Computed values

crystal, symmetry, case, functional, remark, valence band maximum below the vacuum level [eV], expt.
barium hydride chloride (BaHCl), -, "thin film exposing the (100) face, thickness ≈ 9 Å, Sr substituted for the outermost Ba", PBE0@PBE, -, 6.73, -
InN, F-43m, "(110) surface, 8.8 Å film", PBEsol, -, 5.27, -
ordered Sn0.25Si0.75, No. 63, "(001) face, d_slab = 6.0 Å, hydrogen termination", r2SCAN, -, 4.94, -
bismuth telluride (Bi2Te3), No. 166, "two-dimensional (2D) nanosheet, layer count 1", vdW-DF-C09, -, 5.37, Bi2Te3 (R-3m): ionisation energy = 5.3 eV (photoemission threshold)
zincblende zinc selenide, -, "(110) face, 11.8 Å thick", PBE, -, 5.55, "ionisation energy = 6.82 eV ((110) face, photothreshold)"
tin telluride (SnTe), No. 166, "two-dimensional (2D) nanosheet, 3-layer-thick film", r2SCAN, -, 4.19, -
lithium hexafluorohafnate (Li2HfF6), No. 162, "(11-20) face, 7.5 Å thick", PBE, -, 7.62, -
Al2CS, No. 156, "(11-20) face, 3.4 Å thick", PBE, -, 5.26, -
LiSbO2, P4mm, "sheet, 1 layer", rev-vdW-DF2, doubtful, 4.83, -
GaCuSSe, No. 156, "(11-20) face, 3.9 Å thick", PBE, -, 5.34, -
AlP, -, "(110) film, about 8 Å thick", r2SCAN+D4, -, 6.05, -
ZnCuO2, -, "thin film exposing the (110) face, film thickness ca. 8 Å, Miller indices {110} referred to the underlying tetragonal lattice", HSE03, doubtful: this k-mesh is coarse for a metal, 4.97, -
In2CO, No. 160, "(11-20) face, 3.7 Å thick", PBE, -, 5.03, -
B2 KCl, Pm-3m, "(110) surface, 13.2 Å film", LDA, -, 5.78, KCl (Fm-3m): ionisation energy = 8.72 eV (photoelectric threshold)
GaInNAs, No. 156, "(11-20) face, 3.8 Å thick", PBEsol, -, 5.36, -
ordered In0.25Al0.75N, No. 8, "(010) face, 8.0 Å thick", PBEsol, -, 5.49, -
Ga3AsSb2, Imm2, "(100) surface, 6.4 Å film", PBE, -, 4.75, -
BiLiCl4, No. 12, "two-dimensional (2D) nanosheet, 2-layer-thick film", HSE06, -, 8.16, -
tungsten disulfide (WS2), No. 194, "two-dimensional (2D) nanosheet, 4-layer-thick film", rev-vdW-DF2, -, 5.30, "WS2 (R3m): ionisation energy = 5.74 eV (film, 1 layer)"
NaLi2H3, P-3m1, "(10-10) surface, 13.1 Å film", LDA, -, 4.06, -
ordered Mg0.6Zn0.4O, No. 12, "(100) face, 17.5 Å thick", PBE+D3, -, 4.25, -
zincblende indium phosphide, -, "(110) face, 12.5 Å thick", LDA, -, 5.35, "ionisation energy = 5.69 eV (zincblende, (110) face, 300 K, photoemission)"
ordered Sc0.5Al0.5N, No. 8, "(010) face, 5.1 Å thick", PBE, -, 4.36, -
CaPbH4, No. 31, "(100) face, 7.2 Å thick", PBE, -, 4.16, -